Formula; Symmetry; System; Functional; Remark; Result; experimental value
In (indium metal); Pm-3n; -; r2SCAN; -; "length of lattice vector a 6.002 Å; mass density 7.053 g/cc; mean nearest-neighbor separation 3.090 Å"; In (face-centred tetragonal, I4/mmm): density 7.31 g/cm³ (293 K)
HgZn3SSe3; Cm; +1.2% biaxial strain in the (001) plane; r2SCAN; -; "length of lattice vector a 13.59 Å; b-axis length 4.073 Å; cell parameter along the c axis 6.969 Å; mass density 5.836 g/cc; mean nearest-neighbor separation 2.435 Å; shortest Zn–neighbor distance in the first coordination shell 2.348 Å"; -
wurtz-kesterite CZSiS; -; -4.5% equibiaxial strain in (001); HSE06; -; "length of lattice vector a 5.865 Å; b-axis length 6.119 Å; cell parameter along the c axis 9.759 Å; mass density 4.131 g/cc; mean nearest-neighbor separation 2.177 Å; shortest S–neighbor distance in the first coordination shell 2.110 Å"; "Cu2ZnSiS4 (Pc): a = 6.134 Å (synchrotron powder X-ray diffraction, on the paper's own axes); unstrained Cu2ZnSiS4 (orthorhombic wurtz-stannite, Pmn21): density 3.97 g/cm³ (calculated from X-ray cell)"
NpFe2Si2; I4/mmm; +1.5% equibiaxial strain in (001); PBEsol; -; "length of lattice vector a 3.965 Å; cell parameter along the c axis 9.167 Å; mass density 9.330 g/cc; mean nearest-neighbor separation 2.415 Å; shortest Si–neighbor distance in the first coordination shell 2.261 Å; longest Si bond length in the first coordination shell 2.411 Å"; unstrained NpFe2Si2 (ThCr2Si2 type, I4/mmm): a = 3.87 Å
LiH4PCO3; P21/c; +1.2% uniaxial strain along [010]; r2SCAN+D3(BJ); -; "length of lattice vector a 9.140 Å; b-axis length 4.616 Å; cell parameter along the c axis 9.211 Å; mass density 1.755 g/cc; mean nearest-neighbor separation 1.279 Å; shortest H–neighbor distance in the first coordination shell 0.997 Å"; LiH4PCO3 (P21/c): a = 9.267, b = 4.604, c = 9.384 Å (single crystal, 85 K, single-crystal X-ray diffraction, on the paper's own axes)
Fe3As2O8; P-1; -; HSE06; -; "length of lattice vector a 5.205 Å; b-axis length 5.409 Å; cell parameter along the c axis 6.777 Å; mass density 4.423 g/cc; mean nearest-neighbor separation 1.750 Å; shortest As–neighbor distance in the first coordination shell 1.666 Å"; -
C2N2Te3; Pnma; P = 1 GPa; r2SCAN+rVV10; -; "length of lattice vector a 9.952 Å; b-axis length 14.34 Å; cell parameter along the c axis 4.655 Å; mass density 4.347 g/cc; mean nearest-neighbor separation 1.643 Å; shortest C–neighbor distance in the first coordination shell 1.164 Å"; -
MgIn2; I4/mmm; uniaxial strain ∥ [110]: +4.5%; PBEsol; -; "length of lattice vector a 3.318 Å; cell parameter along the c axis 12.97 Å; mass density 5.925 g/cc; mean nearest-neighbor separation 3.092 Å; shortest In–neighbor distance in the first coordination shell 3.092 Å; longest In bond length in the first coordination shell 3.318 Å"; -
Ge5Si4C; Imm2; +0.5% biaxial strain in the (001) plane; r2SCAN; -; "length of lattice vector a 3.785 Å; b-axis length 3.786 Å; cell parameter along the c axis 26.75 Å; mass density 4.223 g/cc; mean nearest-neighbor separation 2.295 Å; shortest Ge–neighbor distance in the first coordination shell 2.357 Å"; -
YCuF6; R-3; -; r2SCAN; -; "length of lattice vector a 5.131 Å; cell parameter along the c axis 14.23 Å; mass density 4.091 g/cc; mean nearest-neighbor separation 1.923 Å"; -
Ni4Au2CuAgPb8; C2/m; at 2 GPa; r2SCAN; -; "length of lattice vector a 10.60 Å; b-axis length 8.531 Å; cell parameter along the c axis 9.044 Å; mass density 12.30 g/cc; mean nearest-neighbor separation 2.650 Å; shortest Pb–neighbor distance in the first coordination shell 2.629 Å"; -
SiMnSe4; C2/m; -; rVV10; -; "length of lattice vector a 13.18 Å; b-axis length 3.552 Å; cell parameter along the c axis 6.256 Å; mass density 5.123 g/cc; mean nearest-neighbor separation 2.497 Å; cell angle beta (conventional cell) 118.0 degrees"; -
BiOCl (bismuth(III) oxychloride); -; isolated sheet; r2SCAN; -; "length of lattice vector a 3.868 Å; mean nearest-neighbor separation 2.566 Å; thickness excluding van der Waals radii 5.327 Å"; -
ordered AlAs0.75Sb0.25; R3m; uniaxial strain ∥ [0001]: +1%; HSE06; -; "length of lattice vector a 4.091 Å; cell parameter along the c axis 40.66 Å; mass density 3.842 g/cc; mean nearest-neighbor separation 2.491 Å; shortest As–neighbor distance in the first coordination shell 2.470 Å; longest As bond length in the first coordination shell 2.494 Å"; -
Ca7In3O2; Cmmm; P = 1.5 GPa; r2SCAN; -; "length of lattice vector a 4.773 Å; b-axis length 23.68 Å; cell parameter along the c axis 4.893 Å; mass density 3.945 g/cc; mean nearest-neighbor separation 2.590 Å; shortest O–neighbor distance in the first coordination shell 2.325 Å"; -
Cu2C2N2SeS; P3m1; -; r2SCAN; -; "length of lattice vector a 3.906 Å; cell parameter along the c axis 22.13 Å; mass density 3.296 g/cc; mean nearest-neighbor separation 1.490 Å"; -
LaAu2Li2; I4/mmm; +1.6% equibiaxial strain in (001); r2SCAN; -; "length of lattice vector a 4.077 Å; cell parameter along the c axis 12.95 Å; mass density 8.434 g/cc; mean nearest-neighbor separation 2.819 Å; shortest Li–neighbor distance in the first coordination shell 2.718 Å; longest Li bond length in the first coordination shell 2.883 Å"; -
CS2 (carbon bisulfide); P4_2/mnm; -; r2SCAN+D3(BJ); -; "length of lattice vector a 5.266 Å; cell parameter along the c axis 5.820 Å; mass density 1.566 g/cc; mean nearest-neighbor separation 1.551 Å"; CS2 (phase not stated): density 1.5539 g/cm³ (157.5 K)
CaSnO3 (calcium metastannate); R-3; -; HSE06; -; "length of lattice vector a 5.500 Å; cell parameter along the c axis 15.36 Å; mass density 5.120 g/cc; mean nearest-neighbor separation 2.101 Å; shortest Ca–neighbor distance in the first coordination shell 2.295 Å; longest Ca bond length in the first coordination shell 2.470 Å"; "a = 5.487, c = 15.287 Å (diffraction); CaSnO3 (perovskite type, Pnma): density 5.572 g/cm³ (X-ray cell volume)"
Ba2SrRuS6; I4/m; P = 3 GPa; PBEsol; -; "length of lattice vector a 6.384 Å; cell parameter along the c axis 11.30 Å; mass density 4.728 g/cc; mean nearest-neighbor separation 2.504 Å; shortest Sr–neighbor distance in the first coordination shell 2.751 Å; longest Sr bond length in the first coordination shell 3.106 Å"; -
Cr3Al2B2; Cmmm; -; r2SCAN; not the ground state; "length of lattice vector a 2.934 Å; b-axis length 17.12 Å; cell parameter along the c axis 2.952 Å; mass density 5.189 g/cc; mean nearest-neighbor separation 2.139 Å; shortest Al–neighbor distance in the first coordination shell 2.258 Å"; -
V5Si; Cmmm; -; r2SCAN; -; "length of lattice vector a 4.079 Å; b-axis length 12.29 Å; cell parameter along the c axis 3.125 Å; mass density 5.995 g/cc; mean nearest-neighbor separation 2.539 Å; shortest Si–neighbor distance in the first coordination shell 2.569 Å"; -
ordered Zr0.2Ti0.8Se2; P-3m1; P = 1 GPa; r2SCAN+D3(BJ); -; "length of lattice vector a 3.573 Å; cell parameter along the c axis 29.66 Å; mass density 5.432 g/cc; mean nearest-neighbor separation 2.569 Å; shortest Zr–neighbor distance in the first coordination shell 2.646 Å; longest Zr bond length in the first coordination shell 2.646 Å"; -
K2CdSnI6; R3; -2% equibiaxial strain in (0001); HSE06; -; "length of lattice vector a 8.237 Å; cell parameter along the c axis 21.79 Å; mass density 4.166 g/cc; mean nearest-neighbor separation 3.105 Å; shortest Cd–neighbor distance in the first coordination shell 2.935 Å; longest Cd bond length in the first coordination shell 3.110 Å"; -